Hg3Zn2Be5Te10 [C222]; r2SCAN; calculated least direct gap: 1.65 eV
AgO12Pb4V3 [P6_3]; HSE06; calculated least direct gap: 4.07 eV; density: 6.39 g/cm³; energy above competing phases: 9 meV/atom
Ag2BeSiTe4 [I-4]; HSE06; calculated least direct gap: 1.85 eV
tetragonal O3SrTi [I4/mcm]; HSE06; calculated least direct gap: 3.39 eV; calculated band gap with spin-orbit coupling: 3.37 eV; vs experimental value: band gap 3.26 eV (perovskite, single crystal, 3 K, optical absorption), band gap 3.2 eV (single crystal, 4.2 K, spectroscopic ellipsometry)
In2Se3Th [C2/m]; HSE06; calculated least direct gap: 1.81 eV; calculated band gap with spin-orbit coupling: 1.61 eV
Ca5La2O8 [Immm]; HSE06; calculated least direct gap: 4.23 eV
CaO4ScY [Pnma]; HSE06; calculated least direct gap: 5.16 eV; calculated band gap with spin-orbit coupling: 5.16 eV
RbKAl2Ta2O6F6 [Cm]; HSE06; calculated least direct gap: 6.49 eV
Cs8NbMo3O16 [P-1]; r²SCAN+U; calculated least direct gap: 4.21 eV
LaSiAsO6 [P312]; HSE06; calculated least direct gap: 6.50 eV; calculated band gap with spin-orbit coupling: 6.18 eV
AlF6Ir [P2_1/c]; HSE06; calculated least direct gap: 3.80 eV
Al2BeCu2S6Se4Zn5 [C2]; HSE06; calculated least direct gap: 2.84 eV; density: 4.25 g/cm³; energy above competing phases: 28 meV/atom
BO3Sm [C2/c]; HSE06 (remark: 4f levels left out); calculated least direct gap: 6.64 eV
Na5NdO4 [Immm]; r2SCAN (remark: 4f levels left out); calculated least direct gap: 2.64 eV
LiZnGaSi3S3 [Pmc21]; HSE06; calculated least direct gap: 1.13 eV
O4Pb2Th [I4/mmm]; HSE06; calculated least direct gap: 3.04 eV